First-principles data

[PBE+SOC] AlMoN2 (space group P-3m1), 6 GPa: mean density of states in a window of roughly ±0.2 eV centred on EF = 0.272 states/eV per atom, avg. Fermi velocity vF = 6.610 10⁵ m/s
[LDA] ordered In0.5Ga0.5Se, two-dimensional structure: lowest optical phonon frequency at Γ (imaginary shown as negative) = 44.33 cm⁻¹
[PET-MAD-S 1.6 (machine-learned potential)] Au2Bi (space group Fd-3m): V/N = 21.6 A^3/atom; vs experiment: volume = 20.87 Å³/atom (diffraction)
[AM05] cubic perovskite BaMoO3 (space group Pm-3m), -2% isotropic strain within the (110) plane: theoretical E_gap = 0.00 eV
[GGA-PBE] CuCd3Zn2O6 (space group P3m1): formation enthalpy = -0.99 eV atom⁻¹
[GGA-PBEsol] Ti7Ru3Al4 (space group P4mm): mean density of states in a window of roughly ±0.4 eV centred on EF = 0.813 states/eV per atom
[revTPSS] Bi2AlFeO6 (space group Amm2): highest spin magnetic moment among all atomic sites = 3.933 μ_B
[optB88-vdW] ordered AlP0.25As0.75 (space group P-43m): V/N = 22.8 A^3/atom
[GGA-PBEsol] Pb2NiWO6 (space group Fm-3m), under uniaxial strain of +2% in the [001] direction: highest spin magnetic moment among all atomic sites = 1.588 μ_B, energy difference ΔE with respect to the unstrained lattice = 2.115 meV per atom, uniaxial stress (+ tensile, − compressive) = 2.874 GPa
[r²SCAN] ordered Hf0.5Ti0.5S2 (space group P2_1/m): V/N = 19.0 A^3/atom
[HSE06] ThPdSn (space group F-43m): theoretical E_gap = 0.54 eV
[SCAN] SrInVO4 (space group I4mm), 7.5 GPa (remark: doubtful: the cells may be in different spin or electronic states, so their differences needn't come from the stated change): mean density of states in a window of roughly ±0.2 eV centred on EF = 0.296 states/eV per atom
[PBE+SOC] Ag3Se2 (space group P-421m), on the lattice of Cu3Se2: mean density of states in a window of roughly ±0.2 eV centred on EF = 0.636 states/eV per atom
[GGA-PBE] hexagonal MnCoGe (space group P63/mmc), +2.4% biaxial strain in the (0001) plane: mean density of states in a window of roughly ±0.2 eV centred on EF = 0.752 states/eV per atom, near-EF spin polarization = -4.20 %, highest spin magnetic moment among all atomic sites = 2.805 μ_B, energy difference ΔE with respect to the unstrained lattice = 16.63 meV per atom, mean in-plane stress σ∥ (positive = tensile) = 8.710 GPa; vs experiment: MnCoGe (hexagonal Ni2In-type, P63/mmc): ordered moment = 2.4 μB (for Mn, NMR)
[r²SCAN] MgFeCr4O8 (space group Imm2), uniaxially strained by +1.5% along [100], zero transverse strain: net magnetic moment μ = 0.29 μ_B/atom
[GGA-PBEsol] HfNb3Se8 (space group Cmmm): formation enthalpy = -0.77 eV atom⁻¹
[GGA-PBE] PtRhCo2 (space group R-3m): mean density of states in a window of roughly ±0.2 eV centred on EF = 1.183 states/eV per atom, avg. Fermi velocity vF = 3.437 10⁵ m/s, near-EF spin polarization = -50.94 %, highest spin magnetic moment among all atomic sites = 1.960 μ_B
[PET-OMat-S (machine-learned potential)] Sr2TiRuO6 (space group P4/mmm), -1.2% isotropic strain within the (100) plane: energy difference ΔE with respect to the unstrained lattice = 3.672 meV per atom, mean in-plane stress σ∥ (positive = tensile) = -4.031 GPa
[r²SCAN+D3(BJ)] AlB4N3As2 (space group Cm), on the lattice of AlB4N3P2: average distance from each atom to its closest neighbor = 1.562 Å, As-site bond distance averaged over the first neighbor shell = 1.895 Å
[GGA-PBEsol] LuVIn (space group Fmm2), +1.5% biaxial strain in the (010) plane: maximum first-shell bond length around lutetium = 3.652 Å, strain perpendicular to the (010) plane = -0.875 %
[GGA-PBE] MgV6As3P (space group P-6m2): formation enthalpy = -0.53 eV atom⁻¹
[SevenNet-0 (machine-learned potential)] tetragonal BaTiO3 (space group P4mm), +1.5% isotropic strain within the (100) plane: energy difference ΔE with respect to the unstrained lattice = 3.148 meV per atom, mean in-plane stress σ∥ (positive = tensile) = 2.392 GPa
[r²SCAN] GeC3O8 (space group C2), +1.5% isotropic strain within the (001) plane: maximum first-shell bond length around carbon = 1.481 Å, strain perpendicular to the (001) plane = -1.065 %
[PW91] Co3NiSi8 (space group Pmmm), under uniaxial strain of +2% in the [001] direction: mean density of states in a window of roughly ±0.4 eV centred on EF = 0.278 states/eV per atom